According to r²SCAN, NbWO4 [I-4m2] (remark: doubtful: it includes the strain energy of another functional's geometry) has an energy of formation of -2.3 eV per atom.
At the GFN1-xTB (tight binding) level, 2H-tungsten(IV) selenide [P6_3/mmc] ((0001)-plane biaxial strain: -1.2%) shows a volume of 18 Å³ per atom. As measured, unstrained WSe2 (P63/mmc) has a volume of 20.15 Å³/atom (diffraction).
According to r²SCAN, a freestanding sheet of Mn2AsPS6 (biaxial strain ε∥ = +1.5%) has a net moment of 0.8 μB per atom.
At the GGA-PBEsol level, In2MnFeO6 [P-6m2] ((0001)-plane biaxial strain: +3%) shows a density of states within about 0.2 eV of the Fermi level of 0.226 states/eV per atom, a spin polarisation near the Fermi level of 21.42 %, a largest spin moment on one atom of 3.857 μB, an energy relative to the unstrained cell of 17.07 meV/atom and a mean in-plane stress, positive in tension of 7.630 GPa.